DFT results

BEEF-vdW gives VO$_{2}$ (Fm$\bar{3}$m, No. 225) a formation energy of -2.04 eV/atom. Measurements on VO2 (P21/c) find a formation enthalpy of -715.5 kJ/mol (298 K). DFT-PBEsol gives LaScO2Se (Cmcm) a formation energy of -3.06 eV/atom. DFT-PBEsol gives Ta$_{2}$TiGe$_{3}$C$_{6}$ (P3m1, No. 156) a formation energy of 0.27 eV/atom. rev-vdW-DF2 predicts that NbW$_{3}$S$_{4}$Se$_{4}$ (P$\bar{6}$m2, No. 187) has a formation energy of -0.81 eV/atom. BEEF-vdW gives La$_{2}$Y$_{4}$Au$_{4}$ZnAgIn$_{6}$ (Imm2, No. 44) (remark: doubtful: it includes the strain energy of another functional's geometry) a formation energy of -0.60 eV/atom. MACE-MPA-0 (machine-learned potential) predicts that FePt$_{5}$Zn$_{4}$ (P4/mmm, No. 123) has a formation energy of -0.50 eV/atom. RPA@r2SCAN gives Mo2N (I41/amd) a formation energy of -0.27 eV/atom. In experiments on it, the formation enthalpy is -81.89 kJ/mol (powder, 298 K, combustion calorimetry). DFT-PBEsol gives DyPdAl$_{2}$ (Cmcm, No. 63) a formation energy of -0.79 eV/atom. r2SCAN+SOC predicts that HgSnBi$_{2}$ (P4$_{2}$/mmc, No. 131) (remark: doubtful: it includes the strain energy of another functional's geometry) has a formation energy of 0.19 eV/atom. r2SCAN+rVV10 gives Na$_{4}$AlGa$_{3}$O$_{8}$ (P1, No. 1) (remark: doubtful: it includes the strain energy of another functional's geometry) a formation energy of -2.31 eV/atom. DFT (LDA) gives Mo$_{2}$GaC MAX phase (remark: doubtful: it includes the strain energy of another functional's geometry) a formation energy of -0.20 eV/atom. DFT (r2SCAN) predicts that TaCu$_{6}$Al$_{5}$ (Cmmm, No. 65) has a formation energy of -0.14 eV/atom. DFT (r2SCAN) predicts that Ba$_{2}$IrRhAs$_{2}$F$_{2}$ (P$\bar{4}$m2, No. 115) has a formation energy of -2.12 eV/atom. rev-vdW-DF2 predicts that PtHfMoS$_{6}$ (P3m1, No. 156) has a formation energy of -0.93 eV/atom. optB88-vdW gives TiPdNiAl (P$\bar{6}$m2, No. 187) (remark: doubtful: it includes the strain energy of another functional's geometry) a formation energy of -0.60 eV/atom. DFT (r2SCAN) predicts that BiY$_{2}$FeO$_{6}$ (R3, No. 146) (remark: not the ground state) has a formation energy of -2.57 eV/atom. DFT (r2SCAN) gives A15 Cr$_{3}$Ir a formation energy of 0.15 eV/atom. DFT-PBEsol predicts that WNbO$_{4}$ (I4$_{1}$md, No. 109) has a formation energy of -2.30 eV/atom. SCAN gives HfTi2N3 (C2/m) (remark: doubtful: it includes the strain energy of another functional's geometry) a formation energy of -1.97 eV/atom. r2SCAN+rVV10 predicts that PtAu$_{2}$InBi (P3m1, No. 156) has a formation energy of 0.03 eV/atom. MACE-MPA-0 (machine-learned potential) gives Cd$_{6}$STe$_{5}$ (P3m1, No. 156) a formation energy of -0.49 eV/atom. DFT-PBEsol gives Cu$_{5}$SnSi (P4/mmm, No. 123) a formation energy of -0.01 eV/atom. vdW-DF-C09 predicts that Na$_{2}$Zn$_{2}$AsP (P$\bar{4}$m2, No. 115) (remark: doubtful: it includes the strain energy of another functional's geometry) has a formation energy of -0.25 eV/atom. rev-vdW-DF2 predicts that Pb$_{2}$HgS$_{2}$Cl$_{2}$ (C2/m, No. 12) has a formation energy of -0.75 eV/atom.